DFT results

According to r2SCAN meta-GGA, Bi at the Te position (next to 2 Mo and 1 W) in a sheet of MoWTe4 (on 1 of 24 sublattice sites) has a vacuum work function of 4.93 eV.
According to HSE06@PBE, a neutral Sb-on-Al antisite in Al2InAsSb2 (I-4m2) (periodic cell with 30 atoms) has a calculated largest energy gap near the Fermi level of 0.776 eV and a calculated E_LUMO − E_HOMO of 0.776 eV.
At the DFT (PBE) level, the (11-20) surface of InAlAsBi (R3m) (6.7 Å film) shows an electron affinity of 4.41 eV.
According to SevenNet-0+D3(BJ) (machine-learned potential), InAlGa2O6 (R3) has a bulk modulus of 193 GPa.
According to SevenNet-l3i5+D3(BJ) (machine-learned potential), Ga3SeS2 (C2/m) has a volume per atom of 22.6 A^3/atom.
At the PBEsol+U level, tetragonal TiSrO3 shows a volume per atom of 12.0 A^3/atom. Measurements on TiSrO3 (I4/mcm) find a volume of 11.84 Å³/atom (diffraction).
According to DFT-LDA, an ultrathin sheet of InSbS2Te (remark: doubtful) has a VBM depth below vacuum of 6.15 eV.
According to DFT (PBEsol), TiHfSi2(010) surface (P21/m) (9.3 Å slab) has an electronic DOS in a window of about ±0.2 eV centered on the Fermi energy of 0.481 states/eV per atom.
At the HSE06 hybrid DFT level, Al3InAs3Sb (Cm) shows a calculated energy gap of 1.41 eV.
At the rSCAN level, B at the Si position in orthorhombic MgSiN2 (Pna21) (25% B substitution) shows a cell spin magnetic moment of 1 μ_B and a largest atomic spin magnetic moment of 0.210 μ_B.
According to DFT (PBE), Re(10-11) surface (P63/mmc) (8.7 Å slab) has an electronic DOS in a window of about ±0.2 eV centered on the Fermi energy of 0.794 states/eV per atom.
According to PBEsol+D3, a neutral Si-on-Ge antisite (site 2 of 2) in GeSi2N4 (Pm) (28-atom supercell, referenced to the pure elements) (remark: doubtful: it includes the strain energy of another functional's geometry) has a formation energy of -2.66 eV.
At the PET-OMat-S (machine-learned potential) level, a neutral vacant Ge site (9-fold site) in HfSc2SrGe2 (I4mm) (30-atom supercell, referenced to the pure elements) shows a formation energy of 2.96 eV.
At the DFT (PBEsol) level, Ru4AsP (P4mm) shows an electronic DOS in a window of about ±0.4 eV centered on the Fermi energy of 1.029 states/eV per atom.
At the DFT (PBEsol) level, rock-salt MnO(001) surface (Fm-3m) (13.0 Å slab) (remark: not the ground state) shows a net spin moment of 2.33 Bohr magnetons per atom.
According to HSE06@PBE, orthorhombic RuTe2(010) surface (6.4 Å slab) has an electron affinity of 4.75 eV.